DFT results

1. LiGaGe-type LiBeSb (P63mc), (0001) surface: r2SCAN+rVV10 specific surface energy 0.65 J m-2
2. tetragonal Al$_2$Ni$_5$Fe (P4/mmm, tetragonal): r²SCAN bulk modulus B 193 GPa
3. ZnMnGeO4 (Pnma): r2SCAN+U+rVV10 ΔE$_f$ -1.89 eV/atom
4. Sc4SeS2 (R-3m): r2SCAN+rVV10 shear modulus 48 GPa, E-modulus 122 GPa
5. wurtz-stannite MgCu$_2$SiSe$_4$: r2SCAN+rVV10 mean atomic volume 21.7 Å³ per atom; vs lab value: volume 21.98 Å³/atom (293 K, diffraction)
6. tetragonal V$_2$LiF$_6$ (P4$_2$/mnm, tetragonal): a learned potential, on slabs that it relaxed and DFT didn't area-weighted surface energy of the Wulff shape (MLIP-relaxed slabs, no DFT relaxation) 0.75 J m-2, percentage area of the dominant form in the equilibrium habit, from slabs optimised with a machine-learned interatomic potential and not DFT 58 %, Wulff shape flatness (MLIP-relaxed slabs, no DFT relaxation) 1, equilibrium morphology elongation (slabs optimised with an ML potential, not with DFT) 1.44, sphericity of the equilibrium crystal shape from slabs relaxed with a machine-learning potential rather than DFT 0.88
7. monoclinic GaCd$_2$AgS$_4$ (P2, monoclinic), (10$\bar{1}$)-oriented surface: r²SCAN specific surface energy 0.48 J m-2
8. triclinic Co$_5$MgSr$_{12}$Si$_{12}$O$_{42}$ (P1, triclinic): r2SCAN+U (remark: the magnetic order is undecided) largest site-resolved magnetic moment 2.51 Bohr magnetons, net magnetization 0.03 T, E(lowest non-FM order) − E(FM) -3 meV per magnetic atom